DFT results

Mn2CaO5 in Pmmn (+1% axial strain in the [001] direction) was studied in r2SCAN, where its V/N equals 10.4 Å³/atom.
Within rVV10, C7H5P in Pc (at p = 0.5 GPa) is found to have a V/N of 11.3 Å³/atom.
C3H9ISn in P21/m (at 1.5 GPa) was studied in PET-OMAD-S+D3(BJ) (machine-learned potential), where its V/N equals 10.8 Å³/atom.
Hf2S3Se in Fmm2 (at p = 12 GPa) was studied in r2SCAN+D3(BJ), where its V/N equals 16.7 Å³/atom.
Zr2PbP in P63/mmc (-0.5% biaxial strain in the (10-10) plane) was studied in PET-MAD-S 1.6 (machine-learned potential), where its V/N equals 22.0 Å³/atom.
Al2In2NP3 in P3m1 was studied in MS-B86bl, where its V/N equals 20.7 Å³/atom.
NiPt5Fe6 in Immm ((100)-plane biaxial strain: +1%) was studied in PBEsol, where its V/N equals 13.1 Å³/atom.
Within HSE06, Al3N2As in Cmc2_1 is found to have a V/N of 13.4 Å³/atom.
Rb2CoF4 in I4/mmm was studied in PBEsol, where its V/N equals 16.3 Å³/atom.
NiPdTi2Si4 in Pm (-1.2% axial strain in the [010] direction) was studied in r2SCAN+rVV10, where its V/N equals 13.5 Å³/atom.
Within MS-B86bl, orthorhombic tridymite (silica) in C222_1 is found to have a V/N of 16.0 Å³/atom. When SiO2 (C2221) is measured, the volume is 15.08 Å³/atom (diffraction).
Within PBEsol, SnBa2Sb2 in Immm is found to have a V/N of 34.6 Å³/atom.